With RPA@r2SCAN, we obtain for RhIn in C2/m a formation energy per atom of -0.38 eV atom⁻¹.
With PBEsol, we obtain for Ba4Bi2S in I4/mmm (under an applied pressure of 4.5 GPa) a volume of 38.3 Å^3/atom.
Calculations on Pb7SSe5Te in R3m with GW (G₀W₀@r2SCAN) yield a computed smallest direct gap of 0.734 eV.
With PBEsol, we obtain for LaAuZnSb2 in P3m1 a wavenumber of the lowest-lying optical phonon at the Brillouin zone centre (negative if imaginary) of 55.86 cm^-1.
Calculations on TaPt2SSe5 in P3m1 with rVV10 yield an a-axis lattice constant of 3.690 Å, a c lattice constant of 16.93 Å, a mass per unit volume of 8.299 g/cm^3 and an avg. NN distance rNN of 2.563 Å.
With HSE06, we obtain for Ca4Se3 in R-3m a volume of 29.1 Å^3/atom.
Calculations on MoCo5 in Cmmm with PBEsol yield a volume of 11.0 Å^3/atom.
With optB88-vdW, we obtain for CrPt5 in P4/mmm a formation energy per atom of -0.11 eV atom⁻¹.
Calculations on C14H9I in Pnma (under an applied pressure of 6 GPa) with vdW-DF2 yield a volume of 9.6 Å^3/atom. In the lab, C14H9I (Pnma) at ambient pressure shows a volume of 11.48 Å³/atom (293 K, diffraction).
Calculations on Ba2FePbF6 in P4/mmm with PBEsol yield a DOS near EF (about ±0.2 eV) of 0.879 states/eV per atom, a DOS spin polarization near EF of -65.90 % and a largest on-site spin moment of 3.091 μB.
With LAK, we obtain for PbSiN2 in I-42d a volume of 13.9 Å^3/atom.
Calculations on Hf2Ti2Al3 in P6/mmm with PBEsol yield a DOS near EF (about ±0.2 eV) of 0.515 states/eV per atom.